DFT results

Calculations on HfTe2 in P-3m1 (-4.5% uniaxial strain along [1-100]) with r2SCAN+rVV10 (remark: without LO-TO splitting) yield a highest-frequency Γ mode without LO–TO splitting of 187 1/cm.
With r2SCAN, we obtain for Mg3Ti2O7 in Cmc21 an a of 17.73 Å, a b lattice parameter of 5.130 Å, a lattice constant c of 5.310 Å, a crystallographic density D<sub>x</sub> of 3.859 g/cc and an average nearest-neighbor distance ⟨d<sub>NN</sub>⟩ of 1.939 Å.
Calculations on tin platinum sulfide (SnPtS<sub>4</sub>) in P2/m, #10 with PBE+D3(BJ) yield a direction-averaged hole mass m<sub>h</sub> (harmonic mean) of 0.500 m_e.
With PET-OMAD-S (machine-learned potential), we obtain for Ta<sub>2</sub>W<sub>3</sub>C<sub>2</sub>N<sub>3</sub> in P3m1, #156 an E<sub>f</sub> of -0.69 eV per atom.
Calculations on PbFeCO2 in P4/mmm with rev-vdW-DF2 yield a theoretical E<sub>g</sub> of 0.00 eV.
With r2SCAN, we obtain for orthorhombic MgSiN<sub>2</sub> in Pna2<sub>1</sub>, #33 ((010) plane strained biaxially by +2%) a theoretical E<sub>g</sub> of 4.55 eV. Experimentally, unstrained MgSiN2 (wurtzite-type superstructure, orthorhombic, Pna21) has a band gap of 5.6 eV (powder, X-ray absorption and emission spectroscopy).
Calculations on intermetallic Ni<sub>2</sub>PtPd in C2/m, #12 ((001) plane strained biaxially by -3%) with PBE yield a magnetic moment of 0.51 μ_B/atom.
With MACE-MPA-0+D3(BJ) (machine-learned potential), we obtain for hafnium oxide (HfO<sub>2</sub>) in P4<sub>2</sub>/nmc, #137 an energy difference ΔE with respect to the Pbca phase of 28.52 meV per atom.
With PBEsol, we obtain for lead aluminum tin oxide (PbAl<sub>2</sub>SnO<sub>6</sub>) in Fm-3m, #225 a crystallographic density D<sub>x</sub> of 7.577 g/cc, an average nearest-neighbor distance ⟨d<sub>NN</sub>⟩ of 2.023 Å, an a of 7.472 Å and an avg. NN distance at the Al site (6 neighbors) of 1.868 Å.
Calculations on Sb<sub>7</sub>As in R3m, #160 with PBE yield a crystallographic density D<sub>x</sub> of 6.216 g/cc, an average nearest-neighbor distance ⟨d<sub>NN</sub>⟩ of 2.852 Å, an a of 8.617 Å, a lattice constant c of 11.55 Å and an avg. NN distance at the As site (6 neighbors) of 3.168 Å.
Calculations on W3MoGeSi7 in Cm (+2.4% biaxial strain in the (001) plane) with r2SCAN yield an atomic volume of 14.1 Å3/atom.
Calculations on a 2D sheet of vanadium oxide (VO<sub>2</sub>) with r2SCAN yield a theoretical E<sub>g</sub> of 0.00 eV.
Calculations on zinc-blende GaSb in F-43m with MS2 yield an atomic volume of 28.5 Å3/atom.
With HSE06@PBE, we obtain for In<sub>2</sub>AlP<sub>2</sub>Sb in I-4m2, #119 ((001) plane strained biaxially by -0.75%) a theoretical E<sub>g</sub> of 0.89 eV.
Calculations on intermetallic MnCoNi<sub>6</sub> in Pmm2, #25 (+4.5% strain along [001], no Poisson relaxation) with PBE yield an average nearest-neighbor distance ⟨d<sub>NN</sub>⟩ of 2.479 Å, a d<sub>min</sub>(Ni–first shell) of 2.440 Å and a d<sub>max</sub> from Ni to its first coordination shell of 2.682 Å.
Calculations on calcium molybdenum iron silicide (Ca<sub>2</sub>MoFeSi<sub>2</sub>) in P-4m2, #115 (at a pressure of 1.5 GPa) with PBEsol yield a volume change of -2.344 %.